Task: estimate the PET-MAD-S 1.6 (machine-learned potential) result for LuN2V in P63/mmc (remark: without LO-TO splitting).
Answer: highest zone-center phonon frequency 729 cm-1

Q: What does r²SCAN give for Hg2Se3TeZn2 in Cm (under biaxial strain of -2.4% in the (001) plane) (remark: without LO-TO splitting)?
A: The highest zone-center phonon frequency is 219 cm-1.

Task: estimate the PET-MAD-S 1.6 (machine-learned potential) result for ordered Cd0.75Hg0.25Te in Pmm2 (remark: without LO-TO splitting).
Answer: highest zone-center phonon frequency 146 cm-1

Q: What does PBEsol give for Pd4Si in Cmmm (remark: without LO-TO splitting)?
A: The highest zone-center phonon frequency is 366 cm-1.

Q: What does PET-OMat-S (machine-learned potential) give for BIn2P3 in I-4m2 (remark: without LO-TO splitting)?
A: The highest zone-center phonon frequency is 585 cm-1.

Task: estimate the HSE06 result for AgInMnZn in P4mm (remark: doubtful: it relaxed to a cell whose proportions differ from the given one's by over 8%; without LO-TO splitting).
Answer: highest zone-center phonon frequency 179 cm-1

Task: estimate the PET-OMat-S (machine-learned potential) result for Pd2Tl3 in P-3m1 (-1.6% biaxial strain in the (10-10) plane) (remark: without LO-TO splitting).
Answer: highest zone-center phonon frequency 148 cm-1

Experiment gives unstrained CrO2 (P42/mnm) a highest zone-centre phonon of 682 cm⁻¹ (polarized Raman spectroscopy).
Task: estimate the PET-OMat-S (machine-learned potential) result for chromium(IV) oxide in Fm-3m (at the lattice parameters of WO2) (remark: without LO-TO splitting).
Answer: highest zone-center phonon frequency 432 cm-1

Task: estimate the PET-OMat-S+D3(BJ) (machine-learned potential) result for BaMg2S2Se in Immm (remark: without LO-TO splitting).
Answer: highest zone-center phonon frequency 315 cm-1

Task: estimate the MACE-MPA-0 (machine-learned potential) result for AlIn3PSb3 in R3m (remark: without LO-TO splitting).
Answer: highest zone-center phonon frequency 382 cm-1

Q: What does r²SCAN give for GePt2SnZr2 in R3m (remark: without LO-TO splitting)?
A: The highest zone-center phonon frequency is 233 cm-1.

Task: estimate the r²SCAN result for BiGe2SbSe5 in Cm (uniaxially strained by +0.5% along [100]) (remark: without LO-TO splitting).
Answer: highest zone-center phonon frequency 208 cm-1

As measured, unstrained GaAs (F-43m) has a highest zone-centre phonon of 269 cm⁻¹ (far-infrared ellipsometry).
Task: estimate the GFN1-xTB (tight binding) result for SC16 gallium monoarsenide in Pa-3 (under biaxial strain of +2.25% in the (111) plane) (remark: without LO-TO splitting).
Answer: highest zone-center phonon frequency 230 cm-1

Task: estimate the CHGNet 0.3.0 (machine-learned potential) result for WO3 in Pbcn (-1% uniaxial strain along [100]) (remark: without LO-TO splitting).
Answer: highest zone-center phonon frequency 1045 cm-1

Task: estimate the r²SCAN result for Ca2O6SrW in C2/m (remark: without LO-TO splitting).
Answer: highest zone-center phonon frequency 810 cm-1

Q: What does PBEsol give for Al2As2BP in P3m1 (P = 6 GPa) (remark: without LO-TO splitting)?
A: The highest zone-center phonon frequency is 669 cm-1.